Computed values

r2SCAN meta-GGA gives BeZnSeTe (Pmm2) (+3.6% uniaxial strain along [001]) a lattice parameter a of 3.935 Å, a b lattice parameter of 3.962 Å, a lattice parameter c of 5.889 Å, a theoretical density of 5.081 g/cm³, a mean NN distance of 2.395 Å and a shortest Te–neighbor distance in the first coordination shell of 2.452 Å.
r2SCAN meta-GGA predicts that Al2PAs (Pmc21) (at 2 GPa) has a lattice parameter a of 3.902 Å, a b lattice parameter of 6.758 Å, a lattice parameter c of 6.416 Å, a theoretical density of 3.138 g/cm³, a mean NN distance of 2.373 Å and a shortest Al–neighbor distance in the first coordination shell of 2.353 Å.
GGA-PBEsol gives tetragonal ScPt5P (P4/mmm) a resistivity ρ at 300 K of 16 micro-ohm cm.
DFT-LDA gives Al2Ga2P2AsSb (Pmm2) a largest normal-mode wavenumber at the simulation cell's Brillouin-zone center of 417.4 cm-1 and a ΔH_mix relative to Ga4P2AsSb (Pmm2) and Al4P2AsSb (Pmm2) of 3.343 meV/atom.
r2SCAN meta-GGA predicts that trigonal Mg2CdO3 (P-3m1) (biaxial ε∥ = -0.8%, (10-10) plane) (remark: without LO-TO splitting) has a highest Γ-point phonon frequency of 610 cm-1.
HSE06 hybrid DFT gives β-NbNO a theoretical minimum direct band gap of 2.889 eV. In experiments on NbNO (P21/c), the band gap is 2.1 eV (film).
N12 predicts that trigonal LiNbO3 (biaxial ε∥ = -0.5%, (11-20) plane) has a mean atomic volume of 10 Å³/atom. In experiments on unstrained LiNbO3 (R3c), the volume is 10.61 Å³/atom (293 K, diffraction).
r2SCAN meta-GGA gives YFeO3 (R-3c) (on the lattice of LaFeO3) a net magnetic moment μ of 1.0 Bohr magnetons per atom.
r2SCAN+D3(BJ)-ATM predicts that monoclinic AgHgPSe4 (Pc) has a one-third of the trace of the high-frequency dielectric tensor of 8.380 and an orientationally averaged refractive index in the long-wavelength limit of 2.895.
HSE06 hybrid DFT predicts that orthorhombic Al5Bi3Se3 (Pmm2) has a theoretical bandgap energy of 0.6 eV.
MACE-MPA-0 (machine-learned potential) predicts that cubic BaCrO3 (Pm-3m) (fixed BaMoO3 cell) (remark: without LO-TO splitting) has a highest Γ-point phonon frequency of 318 cm-1.
PET-OMat-S (machine-learned potential) gives orthorhombic Ta2MnVPt4 (Cmmm) a transverse sound velocity vt of the polycrystalline aggregate of 2.570 km/s and a Debye temperature from elastic constants of 343.6 K.